First-principles data

Na<sub>2</sub>MgC<sub>2</sub>O<sub>6</sub> [No. 148], pressurized to 7.5 GPa by HSE06+D3(BJ)-ATM → calculated band gap 6.60 eV
CoNiTe<sub>2</sub> [No. 164], pressurized to 10 GPa by CHGNet 0.3.0 (machine-learned potential) (remark: without LO-TO splitting) → highest zone-center phonon frequency 234 cm-1
NbZrSi<sub>2</sub>O<sub>8</sub> [No. 119], (110)-plane biaxial strain: +3% by PET-OMAD-S (machine-learned potential) → energy relative to the unstrained cell 17.25 meV/atom, mean in-plane stress, positive in tension 8.363 GPa
Sr2Br3I [P-6m2] by GLLB-SC → hole mass (harmonic mean over directions) 3.222 m_e
Ge<sub>5</sub>Si [No. 156], pressurized to 1.5 GPa by PBE (remark: without LO-TO splitting) → highest zone-center phonon frequency 388 cm-1
WMoSTe3 [P3m1], -2.4% biaxial strain in the (0001) plane by rev-vdW-DF2 → calculated smallest direct gap 0.670 eV
CsLiSO [No. 156] by PBE → mean electron effective mass 0.66 m_e
ordered Sn<sub>0.5</sub>Ge<sub>0.25</sub>Si<sub>0.25</sub>O<sub>2</sub> [No. 5] by PBE → calculated smallest direct gap 2.789 eV
α-Si<sub>3</sub>N<sub>4</sub>, (0001)-plane biaxial strain: +1% by r2SCAN → calculated smallest direct gap 5.142 eV; vs measured: unstrained Si3N4 (P31c): optical gap = 5.6 eV (powder, diffuse reflectance edge)
MgZnSi2N4 [P21] by MACE-MPA-0 (machine-learned potential) → volume 10.8 Å³/atom
ordered AlTa<sub>0.5</sub>Nb<sub>0.5</sub>O<sub>4</sub> [No. 3] by TPSS → calculated smallest direct gap 3.675 eV
ordered W<sub>0.5</sub>Mo<sub>0.5</sub>PBr [No. 187], pressurized to 1 GPa by LDA → calculated band gap 0.00 eV
YFe<sub>6</sub>Ge<sub>6</sub> [No. 63] by PBE → calculated gap between filled and empty bands at the mesh's k-points, which can be wider than the band gap (0 if under 0.1 eV) 0.00 eV
MnSe [No. 119], (110) in-plane biaxial strain of +2%, no out-of-plane cell relaxation by HSE06 → calculated band gap 2.85 eV; vs measured: unstrained MnSe (NaCl type, Fm-3m): band gap = 2.5 eV
TaNbP2 [P3m1] by PBEsol → volume 18.7 Å³/atom
ordered Zr<sub>0.5</sub>Ti<sub>0.5</sub>N [No. 166] by PBE+SOC → density of states within about 0.2 eV of the Fermi level 0.403 states/eV per atom